Calculated properties

Ba3TiO5 (P4/ncc), (101) surface by r2SCAN+U → surface energy 0.65 J/m²
PbScS2 (R-3m) by r²SCAN → shear modulus 16.2 GPa, Young's modulus 44.4 GPa
KMnW2O8 (P-1) by r²SCAN → net moment 0.00 μB per atom
Ir₄CdBa₃K₈O₁₆ (C2, monoclinic) by r2SCANh → energy of formation -1.60 eV per atom
Sn₅Zn₆SiSb₃As₉ (P1, triclinic), spin-restricted by r2SCAN+rVV10 → calculated band gap 0.31 eV
NbAs (I41md) by r²SCAN → energy of formation -0.80 eV per atom
Sn₅BiSe₆(1 0 0) slab (Amm2, orthorhombic) by rev-vdW-DF2 → surface energy 0.27 J/m²
Pr₂SeS₂ (I4̄2d, tetragonal) by r2SCAN+rVV10 → volume 25.1 Å³ per atom
BeSiAs₂ (Pna2₁, orthorhombic) by HSE06 with spin-orbit coupling → excess of the least direct gap over the band gap by HSE06 with spin-orbit coupling 0.24 eV, narrowing of HSE06's band gap by spin-orbit coupling 0.11 eV
Sn₂CoPr (P2₁/m, monoclinic) by r²SCAN → energy of formation -0.47 eV per atom
triclinic V₂NiO₆ by r2SCAN+U → density 4.36 g/cm³, energy above competing phases 0 meV/atom
Sr₃NaO₃F (I4̄3m, cubic) by GGA-PBEsol → net moment 0.00 μB per atom
Al₂PtRuLa₂(0 1 1) slab (Pmc2₁, orthorhombic) by r²SCAN → surface energy 0.95 J/m²
V13In2 (P4/mmm) by r²SCAN → largest atomic moment 1.76 μB, magnetisation 0.00 T, size of the spin polarisation at Fermi level 0.00 %
Al₃IrTa₂ (Cmcm, orthorhombic) by r²SCAN → mean energy of a set of vacancies 2.14 eV
Sn₆Co₃NiTe₆ (R3̄, rhombohedral) by r²SCAN → energy of formation -0.18 eV per atom
LiIn5Se8 (F-43m), neutral Li vacancy by r2SCAN+rVV10 → change of the net moment by a vacancy 0.00 μB
NaCuZnIn2Te5 (P212121) by r²SCAN → net moment 0.00 μB per atom
Rh₅BaP₃ (P4/nmm, tetragonal) by r²SCAN → bulk modulus 75 GPa
In6W4Se17 (P312) by r²SCAN → volume 25.3 Å³ per atom
Ta₈N₉(112̄0) slab (P6₃/mcm, hexagonal), slab: large by r²SCAN → adsorption energy of H by r2SCAN -1.31 eV, adsorption energy of N by r2SCAN -1.76 eV, adsorption energy of H less that of N by r2SCAN 0.45 eV
Hf2V2O9 (Cmce) by r²SCAN → volume 14.4 Å³ per atom
Ba4P2S (Pnma) by HSE06 → calculated least direct gap 1.63 eV
AcSe₂(1 0 0) slab (P2₁/c, monoclinic) by r2SCAN+rVV10 → ionization potential 5.35 eV
Ir₃Nb₄B₆ (P6̄m2, hexagonal), spin-restricted by r²SCAN → density 11.52 g/cm³, cohesive energy 6.97 eV/atom, states at Fermi level 0.556 per eV per atom
V₃NiO₆ (R3̄, rhombohedral), neutral Vac_O, O-rich regime by r²SCAN → defect formation energy 4.64 eV
Nb₆C₃N₂ (C2/m, monoclinic) by r²SCAN → density 7.84 g/cm³, cohesive energy 7.33 eV/atom, states at Fermi level 0.378 per eV per atom
orthorhombic Bi2Se3 (Pnma) by r2SCAN+rVV10 → density 7.20 g/cm³, energy above competing phases 83 meV/atom, cohesive energy 3.00 eV/atom [experiment: Bi2Se3 (R-3m): cohesive energy 2.62 eV per atom (heats of formation); Bi2Se3 (paraguanajuatite, R-3m): density 7.68 g/cm³ (single crystal)]
ZrNi4Sn (F-43m), (331) surface by r²SCAN → surface energy 1.83 J/m²
MgNb2O6 (Pbcn) by r²SCAN → energy of formation -2.99 eV per atom [experiment: formation enthalpy -2576 kJ/mol (powder, DSC heat of reaction of MgO with Nb2O5)]
AlCuPt₂(1 1 2) slab (I4/mmm, tetragonal) by r²SCAN (remark: on (112), C next to Pt, O to Al, Cu and Pt) → energy of CO2's fragments side by side in r2SCAN -0.36 eV
Ta₄FeMgO₁₂ (Cmmm, orthorhombic) by r²SCAN → density 8.01 g/cm³, energy above competing phases 3 meV/atom, cohesive energy 6.95 eV/atom